{"compound": "SrReO3", "space_group": "Cmc21, #36", "method": "DFT-HSE06", "calculated band gap [eV]": 2.36}
{"compound": "ilmenite-type calcium tin oxide", "method": "DFT-HSE06", "calculated band gap [eV]": 4.80, "expt.": "band gap = 4.4 eV (powder, optical absorption)"}
{"compound": "LaSc3O6", "space_group": "P21/c, #14", "method": "DFT-r2SCAN", "calculated band gap [eV]": 4.07}
{"compound": "AuGaSiO5", "space_group": "Cm, #8", "method": "DFT-r2SCAN", "calculated band gap [eV]": 1.93}
{"compound": "Y4Sc5Zr2Rh9B16", "space_group": "P-6m2, #187", "method": "DFT-r2SCAN", "calculated band gap [eV]": 0.00}
{"compound": "Mn3Co4Ga5", "space_group": "P2/m, #10", "method": "DFT-r2SCAN", "calculated band gap [eV]": 0.00}
{"compound": "chromium monosulfide", "space_group": "P21/c, #14", "method": "DFT-r2SCAN", "calculated band gap [eV]": 0.31}
{"compound": "Bi2S5", "space_group": "P63/mmc, #194", "method": "r²SCAN+rVV10", "calculated band gap [eV]": 0.00}
{"compound": "aluminum orthophosphate", "space_group": "I41/a, #88", "system": "spin-paired calculation", "method": "DFT-r2SCAN", "calculated band gap [eV]": 5.88, "expt.": "AlPO4 (phase not stated): optical gap = 8.1 eV"}
{"compound": "LiTiSCl3", "space_group": "P2/m, #10", "method": "rev-vdW-DF2", "calculated band gap [eV]": 1.23}
{"compound": "LiMoO3", "space_group": "R3c, #161", "method": "DFT-r2SCAN", "calculated band gap [eV]": 0.00}
{"compound": "sodium ferrite", "space_group": "R3, #146", "method": "DFT-r2SCAN", "calculated band gap [eV]": 2.29}
{"compound": "Ni3SnO5", "space_group": "Pc", "method": "r²SCAN+U+rVV10", "calculated band gap [eV]": 1.24}
{"compound": "TiVCoRuAs2", "space_group": "P21/m, #11", "method": "DFT-r2SCAN", "calculated band gap [eV]": 0.00}
{"compound": "NbVSe8", "space_group": "P422", "method": "DFT-r2SCAN", "calculated band gap [eV]": 0.00}
{"compound": "KBa2SrCrTiRu2O12", "space_group": "Cmme, #67", "method": "DFT-HSE06", "calculated band gap [eV]": 1.87}